{"compound": "B1 RbF", "lab value": "bulk modulus 26.68 GPa (NaCl structure, ultrasonic)", "method": "optB86b-vdW", "bulk modulus [GPa]": 30}
{"compound": "Na2CdGe2Se6", "space_group": "Cc, no. 9", "lab value": "volume 27.11 Å³/atom (296 K, diffraction)", "method": "PBE0", "volume [Å³ per atom]": 28.4}